First-principles data

ZrHfN2 (11-20) surface (#187), 9.4 Å film / GGA-PBEsol / WF: 3.85 eV
ZrSiTe (#129), sheet, 2 layers / HSE03 / WF: 5.09 eV
Sn3CGe2 (P3m1), (11-20) surface, 6.1 Å film / GGA-PBE / WF: 4.25 eV
VNbAs2Br2 (Cm), sheet, 2 layers / PBE+D3(BJ) (remark: doubtful) / WF: 4.07 eV
BeZrSi (11-20) surface (#194), 3.7 Å film / DFT-LDA / WF: 4.26 eV
CoRh (10-10) surface (#166), 5.3 Å film / GGA-PBE / WF: 4.62 eV
4H-Au (0001) surface, 11.9 Å film / GGA-PBEsol / WF: 5.35 eV; vs measured: Au (fcc, Fm-3m): work function 5.22 eV (293 K, photoelectric)
hcp Fe (P63/mmc), (0001) surface, 9.6 Å film / GGA-PBE (remark: doubtful) / WF: 5.13 eV; vs measured: Fe (phase not stated): work function 4.5 eV (value at 0 K)
Sr (Im-3m), (110) surface, 6.6 Å film / PW91 / WF: 2.58 eV; vs measured: Sr (Fm-3m): work function 2.74 eV (mean of literature values, surface cleanliness less certain)
Cu4Co (100) surface (#12), 14.6 Å film / GGA-PBE / WF: 4.66 eV
Pd (Fm-3m), (111) surface, 9.1 Å film / GGA-PBE / WF: 5.30 eV; vs measured: work function 5.55 eV ((111) face)
NiSi (110) surface (#59), 4.4 Å film / r²SCAN / WF: 5.02 eV; vs measured: NiSi (Pnma): work function 4.84 eV
damiaoite (In2Pt), (111) surface, 11.2 Å film / GGA-PBE / WF: 3.98 eV
PbCd (11-20) surface (#166), 11.8 Å film / DFT-LDA / WF: 4.07 eV
zinc-blende BiGa (110) surface, 13.4 Å film / GGA-PBEsol / WF: 4.12 eV
C54 TiSi2 (001) surface, 10.7 Å film / GGA-PBE / WF: 3.68 eV; vs measured: TiSi2 (Fddd): work function 3.95 eV